Simulation summary

Mg7NiO8 (P4/mmm) | HSE | largest atomic moment: 1.68 μB | magnetisation: 0.00 T | lead of parallel spins over the best other order: -91 meV per magnetic atom
In2CrTe4 (P-3m1) | r²SCAN+rVV10 (remark: the magnetic order is undecided) | largest atomic moment: 3.73 μB | magnetisation: 0.20 T | size of the spin polarisation at Fermi level: 67 % | lead of parallel spins over the best other order: 0.0 meV per magnetic atom
CoOsAl2 (P4/mmm) | r²SCAN | largest atomic moment: 0.76 μB | magnetisation: 0.00 T | size of the spin polarisation at Fermi level: 0.00 % | lead of parallel spins over the best other order: -23 meV per magnetic atom
K4NiO4 (P4_2/nmc) | r²SCAN | largest atomic moment: 1.97 μB | magnetisation: 0.00 T | lead of parallel spins over the best other order: -4 meV per magnetic atom
AuIn8As7S32 (P1) | r²SCAN+rVV10 (remark: the magnetic order is undecided) | largest atomic moment: 0.41 μB | magnetisation: 0.02 T | lead of parallel spins over the best other order: 0.0 meV per magnetic atom
Fe5Al4Si (P4/mmm) | r²SCAN | largest atomic moment: 2.56 μB | magnetisation: 0.26 T | size of the spin polarisation at Fermi level: 22 % | lead of parallel spins over the best other order: -42 meV per magnetic atom
CuFeO3 (R-3) | r²SCAN+U+rVV10 | largest atomic moment: 3.82 μB | magnetisation: 0.72 T | lead of parallel spins over the best other order: -260 meV per magnetic atom
Cu16Fe8Si7AsSe32 (C2) | r²SCAN | largest atomic moment: 3.30 μB | magnetisation: 0.00 T | lead of parallel spins over the best other order: -21 meV per magnetic atom
TiCu6Zn (Pmm2) | r²SCAN+rVV10 (remark: the magnetic order is undecided) | largest atomic moment: 0.39 μB | magnetisation: 0.08 T | size of the spin polarisation at Fermi level: 6 % | lead of parallel spins over the best other order: 3 meV per magnetic atom
Ca3Hg (Pnma) | r²SCAN (remark: the magnetic order is undecided) | largest atomic moment: 0.11 μB | magnetisation: 0.00 T | size of the spin polarisation at Fermi level: 52 %
Heusler Co2TiSn (Fm-3m) | r²SCAN | largest atomic moment: 1.25 μB | magnetisation: 0.42 T | size of the spin polarisation at Fermi level: 100 % | lead of parallel spins over the best other order: 122 meV per magnetic atom [observed: ordered moment = 1.03 μB (for Co, Moment per Co), saturation moment per atom = 0.4875 μB (L2_1 full Heusler)]
LaMoO4 (I41/a) | HSE | largest atomic moment: 0.44 μB | magnetisation: 0.00 T | lead of parallel spins over the best other order: -1 meV per magnetic atom
Na8Tl7Ni8CoF48 (P312) | HSE | largest atomic moment: 3.21 μB | magnetisation: 0.23 T
MnCo5Ga6 (Immm) | r²SCAN | largest atomic moment: 3.36 μB | magnetisation: 0.00 T | size of the spin polarisation at Fermi level: 0.00 % | lead of parallel spins over the best other order: -17 meV per magnetic atom
MnRhAl2 (P4/mmm) | r²SCAN | largest atomic moment: 2.89 μB | magnetisation: 0.56 T | size of the spin polarisation at Fermi level: 14 % | lead of parallel spins over the best other order: 25 meV per magnetic atom
NaCuZr2F11 (P-1) | r²SCAN+U (remark: the magnetic order is undecided) | largest atomic moment: 0.83 μB | magnetisation: 0.06 T | lead of parallel spins over the best other order: 0.0 meV per magnetic atom